DFT results

rev-vdW-DF2 run on Cs2AuInBr6 (space group Fm-3m), at a pressure of 1 GPa finished: volume = 32.9 Å³/atom
DFT-PBE run on B4 ZnO, under uniaxial strain of -1% in the [0001] direction finished: volume = 12.4 Å³/atom; vs measured: unstrained ZnO (P63mc): volume 11.90 Å³/atom (293 K, diffraction)
rev-vdW-DF2 run on GaN (space group P6_3/mmc) finished: volume = 15.8 Å³/atom; vs measured: GaN (P63mc): volume 11.52 Å³/atom (diffraction)
PET-MAD-S 1.6 (machine-learned potential) run on ordered CdS0.25Se0.5Te0.25 (space group P3m1), 30% unlike-species pairs, P3m1 ordering finished: volume = 29.4 Å³/atom
DFT-r2SCAN run on ordered Zr0.75Ti0.25O2 (space group P4/mmm) finished: volume = 10.6 Å³/atom
DFT (LDA) run on PbCaZr2O6 (space group P4/mmm) finished: volume = 13.6 Å³/atom
GFN1-xTB (tight binding) run on TiO2 (space group P3_221), +1.6% (0001) biaxial strain finished: volume = 17.2 Å³/atom; vs measured: unstrained TiO2 (P42/mnm): volume 10.38 Å³/atom (diffraction)
DFT-PBEsol run on ordered Cd0.5Zn0.5Te (space group P3m1), at a pressure of 3 GPa finished: volume = 29.2 Å³/atom
DFT-r2SCAN run on PdAuSn8 (space group C222), -2.25% (001) biaxial strain finished: volume = 24.1 Å³/atom
MACE-MPA-0 (machine-learned potential) run on Cs3Ca2Cl7 (space group I4/mmm) finished: volume = 35.2 Å³/atom
DFT-PBE run on ordered Ge0.25Si0.75 (space group P3m1), -3% (0001) biaxial strain finished: volume = 20.2 Å³/atom
DFT-PBEsol run on SrPbTi2O6 (space group P4/mmm) finished: volume = 12.0 Å³/atom
DFT-PBE run on ordered TiTa0.5Nb0.5Ru2 (space group Pmmm) finished: volume = 15.3 Å³/atom
PET-OMat-S (machine-learned potential) run on GeSiCSn (space group Cm), -0.75% biaxial strain in the (100) plane finished: volume = 19.2 Å³/atom
DFT (LDA) run on antifluorite Ag2Te finished: volume = 22.9 Å³/atom; vs measured: Ag2Te (P21/c): volume 22.58 Å³/atom (295 K, diffraction)
DFT-PBE run on ordered Zn0.8Hg0.2Te (space group Imm2) finished: volume = 30.8 Å³/atom
PET-MAD-S 1.6 (machine-learned potential) run on Sr2PtTeO6 (space group I4/m), at a pressure of 6 GPa finished: volume = 13.0 Å³/atom
DFT-r2SCAN run on Hf2Ti3VN6 (space group Cm), under uniaxial strain of +1.5% in the [001] direction finished: volume = 10.3 Å³/atom
DFT-PBE run on In2GaAlN4 (space group Cm) finished: volume = 13.4 Å³/atom
DFT-PBE run on NaCl-type ScBi, under uniaxial strain of -0.5% in the [111] direction finished: volume = 27.6 Å³/atom
GFN1-xTB (tight binding) run on ordered Ta0.25Nb0.75Se2 (space group P2/m), +0.5% (100) biaxial strain finished: volume = 18.5 Å³/atom
DFT-r2SCAN run on LaB6 (space group Pm-3m) finished: volume = 10.2 Å³/atom; vs measured: volume 10.26 Å³/atom (diffraction)
SevenNet-0+D3(BJ) (machine-learned potential) run on Sr2TiSnO6 (space group I4/m) finished: volume = 12.7 Å³/atom
DFT-r2SCAN run on Ag3In3Sb2 (space group Pmm2), at 4 GPa finished: volume = 22.3 Å³/atom
r2SCAN+D3(BJ) run on ordered Hf0.5Zr0.25Ti0.25O2 (space group C222), +2.4% (001) biaxial strain finished: volume = 13.6 Å³/atom
MACE-MPA-0 (machine-learned potential) run on KScPb2S6 (space group Amm2) finished: volume = 33.7 Å³/atom
SevenNet-0 (machine-learned potential) run on Sn2PbSi5 (space group Pm), +2.4% (001) biaxial strain finished: volume = 26.9 Å³/atom
DFT-PBEsol run on HfV2Nb2N5 (space group I4mm) finished: volume = 10.0 Å³/atom
SevenNet-0 (machine-learned potential) run on Mg2CdZnO4 (space group P4/mmm) finished: volume = 11.1 Å³/atom
DFT-PBE run on Fe7Co6Ni (space group P2/m), +1% (001) biaxial strain finished: volume = 11.6 Å³/atom
PET-OMat-S (machine-learned potential) run on cubic double perovskite Sr2FeMoO6, at a pressure of 4.5 GPa finished: volume = 12.0 Å³/atom; vs measured: Sr2FeMoO6 (I4/mmm) at ambient pressure: volume 12.28 Å³/atom (diffraction)
LAK run on B1 HfC finished: volume = 12.7 Å³/atom